Computed values

Calculations on a neutral N-on-Al antisite defect (N(Al)) in a sheet of AlN (32-atom cell) with HSE03 (remark: doubtful: differences from other cells or methods may come from unequal k-meshes, smearings or other settings) yield a calculated widest gap near the Fermi level of 1.738 eV, a calculated gap between filled and empty levels of 0.321 eV, a net spin moment of the cell of 2 μB and a largest spin moment on one atom of 0.477 μB.

Calculations on rocksalt PbTe in Fm-3m with DFT (r2SCAN) yield a calculated widest gap near the Fermi level of 1.090 eV and a calculated gap between filled and empty levels of 1.090 eV. In the lab, it shows a band gap of 0.19 eV (rock salt, 4 K, earlier experiment).

With hybrid DFT (HSE06), we obtain for InAlN2 in P3m1 a calculated widest gap near the Fermi level of 1.313 eV and a calculated gap between filled and empty levels of 1.313 eV. In experiments on Al0.5In0.5N (alloy, wurtzite, P63mc), the optical gap is 2.56 eV (film, sputtered on sapphire, degenerate n-type 10^20-10^21 cm-3, Burstein-Moss shifted).

Calculations on InGaN2 in P3m1 (under +2.4% of biaxial strain in the (0001) plane (on the ordered crystal's own axes)) with HSEsol yield a calculated widest gap near the Fermi level of 1.264 eV and a calculated gap between filled and empty levels of 1.264 eV. In the lab, In0.5Ga0.5N (alloy, wurtzite, P63mc) shows a band gap of 1.75 eV (film, 295 K, optical absorption).

With HSE06@PBE, we obtain for Hf2GeSiO8 in I-4 a calculated widest gap near the Fermi level of 6.571 eV and a calculated gap between filled and empty levels of 6.571 eV.

Calculations on a neutral vacancy on the I sublattice (V(I)) in GeBrI in P3m1 (27-atom cell) with DFT (LDA) yield a calculated widest gap near the Fermi level of 1.161 eV and a calculated gap between filled and empty levels of 0.000 eV.

Calculations on CaMgO4 in P21/c with PBE0@PBE yield a calculated widest gap near the Fermi level of 6.619 eV and a calculated gap between filled and empty levels of 6.619 eV.

With rVV10, we obtain for Mo4S3Te5 in Cm a calculated widest gap near the Fermi level of 0.452 eV and a calculated gap between filled and empty levels of 0.452 eV.

With DFT-PBE, we obtain for CaZnPI in R3m a calculated widest gap near the Fermi level of 1.595 eV and a calculated gap between filled and empty levels of 1.595 eV.

Calculations on a neutral Cd-on-Ge antisite defect (Cd(Ge)) in Cd2GeSiO6 in R3 (40-atom cell) with HSE06@PBE yield a calculated widest gap near the Fermi level of 2.118 eV, a calculated gap between filled and empty levels of 1.356 eV, a net spin moment of the cell of 2 μB and a largest spin moment on one atom of 0.204 μB.

With HSE03, we obtain for a neutral Al vacancy in AlPO4 in I-4 (under -1% of biaxial strain in the (001) plane, 30-atom cell) a calculated widest gap near the Fermi level of 4.524 eV, a calculated gap between filled and empty levels of 0.469 eV, a net spin moment of the cell of 3 μB and a largest spin moment on one atom of 0.468 μB. Measurements on undoped AlPO4 (phase not stated) find an optical gap of 8.1 eV.

Calculations on Sr2NCl in R-3m (under +1% of biaxial strain in the (0001) plane) with DFT-PBEsol yield a calculated widest gap near the Fermi level of 1.792 eV and a calculated gap between filled and empty levels of 1.792 eV.